Computed values

At the SevenNet-0 (machine-learned potential) level, As4 In3 Tl1 (space group #156) shows an incompressibility of 42 GPa. At the SevenNet-l3i5 (machine-learned potential) level, zinc-blende GaP (space group F-43m) shows an incompressibility of 73 GPa. Experimentally, it has a bulk modulus of 88.7 GPa. At the MACE-MPA-0 (machine-learned potential) level, Cs3 O2 Pt1 (space group #136) shows an incompressibility of 26 GPa. At the PET-OMat-S (machine-learned potential) level, Fe2 Ni1 Pt1 (space group #139) shows an incompressibility of 81 GPa.